First-principles data

tetragonal ordered Hf0.5Zr0.5O2 in P-4m2, yttrium on the zirconium site (Y_Zr), 1 of 4 replaced / DFT (LDA) (remark: doubtful: it includes the strain energy of another functional's geometry) / substitution energy E_sub: 2.27 eV
NbMoS2Se2 in P-6m2, neutral Mo vacancy, 24-atom cell, from the pure elements / rev-vdW-DF2 / E_form: 4.98 eV
monoclinic Mo1 S2 Se2 W1 in Pm, two-dimensional crystal, 2-layer stack / rev-vdW-DF2 / calculated minimum vertical band gap: 1.266 eV [experiment: Mo1 S2 Se2 W1 (alloy, P63/mmc): optical gap 1.74 eV (nanostructure, UV-Vis absorbance)]
hafnium tritelluride (HfTe3), neutral tellurium vacancy (V_Te) (next to 4 Hf) in a sheet, 32 atoms/cell / DFT-PBEsol (remark: doubtful) / workfunction: 4.98 eV
rhombohedral Al2 C1 Te1(11-20) in R3m, 11.0-Å-thick slab / DFT-PBE / mean nearest-neighbor separation: 2.114 angstrom / distance between the top and bottom atomic planes of the slab: 10.49 angstrom / min. internuclear distance: 1.863 angstrom
ZrO2 in Pca21, (010) surface, 10.2 Å film / HSE06@PBE / IP: 8.20 eV
monoclinic Au1 Co1 Sb4 in P2/m / DFT-PBEsol / E_form: -0.16 eV atom⁻¹
monoclinic Hf5 N6 Nb1(1 0 0) in C2/m, 14.2-Å-thick slab / SevenNet-0 (machine-learned potential) / surface energy γ: 2.19 J/m2
trigonal Cd2 Se2 Sn1 Te1 in P3m1, phosphorus on the selenium site (P_Se) (next to 3 Cd and 3 Sn), 1 of 8 replaced / DFT-PBE / density of states within about 0.4 eV of the Fermi energy: 0.192 states/eV per atom
tetragonal As2 Ga3 Sb1 in I-4m2 / MACE-MPA-0 (machine-learned potential) / E_form: -0.27 eV atom⁻¹
C54 titanium digermanide(0 1 0) in Fddd, 10.8-Å-thick slab / WC (remark: doubtful: it includes the strain energy of another functional's geometry) / surface energy γ: 1.51 J/m2
trigonal Al1 In2 N3 in P3m1, neutral fluorine interstitial (F_i), 36 atoms/cell / DFT-PBE / largest displacement of a host atom: 1.171 angstrom
trigonal In1 N3 Sc1 Y1 in P3m1, neutral yttrium vacancy (V_Y), 24 atoms/cell / DFT-PBE (remark: doubtful) / net spin magnetic moment per cell: 0.204 μB / maximum atom-resolved spin moment: 0.054 μB
zinc-blende cadmium telluride(1 1 0), 4.7-Å-thick slab / HSE06@PBE / calculated minimum vertical band gap: 2.610 eV [experiment: bulk CdTe (sphalerite, F-43m): band gap 1.5 eV (at Γ)]
wolframite-type magnesium tungsten oxide(0 0 1), 10.0-Å-thick slab / HSE06@PBE / electron affinity: 3.55 eV
trigonal Hg1 Se1 Te1 Zn1 in P3m1 / PET-OMAD-S (machine-learned potential) / single-crystal elastic constant C44: 14.97 GPa / Poisson's ratio νH in the Hill approximation: 0.338 / longitudinal sound velocity vl (polycrystalline): 3.235 km s⁻¹ / polycrystalline shear wave velocity: 1.599 km s⁻¹ / elastic Debye temperature θD: 175.4 K